DFT results

PET-OMat-S (machine-learned potential) gives WCu4 (space group R-3m) a lowest optical phonon frequency at Γ (imaginary shown as negative) of 60.88 1/cm. hybrid DFT (HSE06) gives trigonal Ga₃AlP₂As₂ (space group P3m1) (uniaxial [11̄00] strain of +2.4%, laterally clamped) a computed Eg (direct) of 1.607 eV. mBEEF predicts that cubic Ba₃GeS₅ (space group P4̄3m) has a mean atomic volume of 32 Å³/atom. In the lab, Ba3GeS5 (Pnma) shows a volume of 27.49 Å³/atom (296 K, diffraction). DFT (LDA) gives orthorhombic In₃AlAs₃Sb (space group Pmm2) a lowest optical phonon frequency at Γ (imaginary shown as negative) of 40.49 1/cm. DFT (r2SCAN) predicts that PdNiAuIn (space group Pmmm) (-2% biaxial strain in the (001) plane) has a mean atomic volume of 15 Å³/atom. DFT (PBEsol) gives rhombohedral potassium hexafluorobromate (space group R3̄) a mean atomic volume of 15 Å³/atom. MACE-MPA-0 (machine-learned potential) predicts that NbTe (space group P-6m2) has a ΔEf of -0.2 eV atom⁻¹. DFT (LDA) predicts that orthorhombic WRu (space group Cmmm) has a mean atomic volume of 14 Å³/atom. DFT (r2SCAN) predicts that tetragonal HfPd₆Zn (space group P4/mmm) (ε_biax = +0.75% in the (001) plane) has a relative change in the (001) interplanar spacing of -1.139 %. DFT (r2SCAN) predicts that orthorhombic Ca₂NiPdIn₄ (space group Amm2) has a ΔEf of -0.6 eV atom⁻¹. r2SCANh gives Hg2Zn3S2Te3 (space group R3m) a computed Eg (direct) of 0.210 eV. hybrid DFT (HSE06) gives cubic Ba₂ZrSnO₆ (space group Fm3̄m) a computed Eg (direct) of 5.918 eV. In experiments on BaZr0.5Sn0.5O3 (alloy, Pm-3m), the band gap is 4.2 eV (UV-vis diffuse reflectance at room temperature). hybrid DFT (HSE06) predicts that tetragonal Au₃Si (space group I4/mcm) (same cell size and shape as Ir₃Si) has a density of electronic states g(E) within roughly 0.2 eV on either side of the Fermi level of 0.268 states/eV per atom. TASK gives monoclinic Sr₂AgCuS₄ (space group C2/m) (remark: doubtful) a hole effective mass (harmonic mean over directions) of 0.801 m_0. PET-OMAD-S (machine-learned potential) gives rhombohedral ordered Ga₀.₅Al₀.₅P (space group R3̄m) (ε_biax = +3% in the (0001) plane) a strain energy per atom of 17.75 meV per atom and a ⟨σ∥⟩ (tension positive) of 4.393 GPa. DFT (r2SCAN) gives rhombohedral Na₄ZnAs₂ (space group R3̄m) (ε_biax = -2.4% in the (0001) plane) (remark: without LO-TO splitting) a highest phonon wavenumber at q = 0 (without LO–TO splitting) of 337 1/cm.